Computed values

DFT-HSE06 run on NaZnAs (sodium zinc arsenide) (P4/nmm), on the lattice of NaFeAs finished: computed minimum direct band gap = 1.728 eV
DFT-PBE run on Ti-Ga compound TiGa3 (P4/mmm) finished: volume per atom = 17.3 Å³/atom [expt.: TiGa3 (I4/mmm): volume = 15.75 Å³/atom (diffraction)]
DFT-r2SCAN run on molybdenum (Mo) (Im-3m) finished: density of states N(E) averaged over approximately EF ± 0.2 eV = 0.562 states/eV per atom, mean Fermi speed = 8.408 10⁵ m/s, polarization-averaged intraband plasma energy = 8.677 eV, orientation-averaged ρλ product = 6.216 10⁻¹⁶ Ω m² [expt.: plasma energy = 7.46 eV (by Drude fit to optical constants); Mo (Im-3m): product of resistivity and mean free path = 6.2 10⁻¹⁶ Ω m² (film, 295 K, by Fuchs' model, Fuchs-Sondheimer fit of resistivity against thickness)]
DFT (LDA) run on diamond cubic silicon finished: volume per atom = 19.7 Å³/atom [expt.: volume = 20.02 Å³/atom (diffraction)]
DFT-PBEsol run on AlTaC2 (R-3m) finished: density of states N(E) averaged over approximately EF ± 0.2 eV = 0.158 states/eV per atom, mean Fermi speed = 7.580 10⁵ m/s, Voigt–Reuss–Hill shear modulus = 149.4 GPa, isotropic Young's modulus in the Voigt–Reuss–Hill (VRH) scheme = 376.4 GPa, elastic stiffness constant C11 = 542.3 GPa, elastic stiffness constant C12 = 133.9 GPa
DFT-PBEsol run on niobium monoxide (NbO) (Pm-3m), at 6 GPa (remark: without LO-TO splitting) finished: top zone-centre optical mode = 539 cm⁻¹
DFT-PBEsol run on CdMgSSe (R3m) finished: volume per atom = 25.4 Å³/atom
DFT-PBEsol run on delafossite copper aluminum oxide (R-3m) (remark: without LO-TO splitting) finished: top zone-centre optical mode = 754 cm⁻¹ [expt.: highest zone-centre phonon = 767 cm⁻¹ (delafossite, powder, Raman spectroscopy)]
DFT-PBEsol run on tetragonal lanthanum vanadate finished: computed bandgap = 3.00 eV [expt.: LaVO4 (P21/c): optical gap = 3.4 eV (roughly, from a Tauc plot that assumes an indirect gap, at room temperature, by diffuse reflectance, on a polycrystal)]
DFT-PBEsol run on Ir-Cu compound IrCu2 (I4/mmm) finished: compression modulus = 224 GPa
DFT-PBEsol run on Cr-Mo compound CrMo (Pm-3m) finished: ρ = 9.243 g/cm^3, average nearest-neighbour interatomic distance = 2.585 angstrom, average distance from Cr to its 8 nearest neighbors = 2.585 angstrom, average distance from Mo to its 8 nearest neighbors = 2.585 angstrom
PET-OMAD-S (machine-learned potential) run on cooperite (platinum(II) sulfide) finished: elastic stiffness constant C44 = 26.47 GPa, ν (Hill average) = 0.399, aggregate compressional wave velocity VP = 4.111 km/s, polycrystalline transverse sound velocity = 1.685 km/s, elastic Debye temperature θD = 215.4 K
DFT-PBE run on bcc tantalum, +1.5% biaxial strain in the (001) plane finished: density of states N(E) averaged over approximately EF ± 0.2 eV = 1.376 states/eV per atom, mean Fermi speed = 5.733 10⁵ m/s, polarization-averaged intraband plasma energy = 8.590 eV, free-carrier plasma energy in the ab plane = 8.459 eV, free-carrier plasma energy in the c direction = 8.845 eV, orientation-averaged ρλ product = 4.345 10⁻¹⁶ Ω m² [expt.: unstrained Ta (Im-3m): plasma energy = 7.2 eV (295 K, Drude fit)]
PBEsol+D3 run on GaBP2 (P3m1) (remark: doubtful: the gap is so narrow that the bands may be crossed or inverted) finished: computed minimum direct band gap = 0.924 eV
PET-OMAD-S (machine-learned potential) run on GaAl2As3 (gallium aluminum arsenide) (P3m1) finished: volume per atom = 22.9 Å³/atom
DFT-PBEsol run on Ni-Rh-Al compound Ni3RhAl4 (Im-3m) finished: density of states N(E) averaged over approximately EF ± 0.4 eV = 0.500 states/eV per atom, Γ-point frequency of the computational cell's topmost phonon branch = 380.0 cm⁻¹, ΔH_mix relative to NiAl (Pm-3m) and RhAl (Pm-3m) = 36.85 meV/atom